* NdSBr (space group No. 14): r2SCAN+rVV10 electron density of states mass 1.3 m_e, effective density of conduction states at 300 K 3.7e+19 per cm³, distance to the next conduction band 0.03 eV, hole mass 1.1 m_e, hole density of states mass 6.1 m_e, effective density of valence states at 300 K 3.7e+20 per cm³
* Ho(CH₃ON)₂(HCO₂)₃ (space group No. 5): r2SCAN bulk over shear modulus 2.46, longitudinal sound speed 4.81 km/s, transverse sound speed 2.47 km/s, mean sound speed 2.77 km/s, Debye temperature 386 K, minimum lattice thermal conductivity 1.2 W/(m K)
* Pd₃Au₄In (space group No. 71): r2SCAN field gradient Vzz (In) 3.81 ×10²¹ V/m², field gradient's asymmetry (In) 0.42, quadrupole coupling size (In) 71.0 MHz, highest NQR line (In) 11.7 MHz
* SiO₂ (silicon dioxide) (space group No. 122): r2SCAN field gradient Vzz (Si) -0.054 ×10²¹ V/m², field gradient's asymmetry (Si) 0.00, field gradient Vzz (O) 9.11 ×10²¹ V/m², field gradient's asymmetry (O) 0.17, quadrupole coupling size (O) 5.64 MHz, highest NQR line (O) 1.68 MHz [measured: SiO2 (P41212): field gradient asymmetry 0.125 (for O), quadrupole coupling 5.3 MHz (for O, for ¹⁷O)]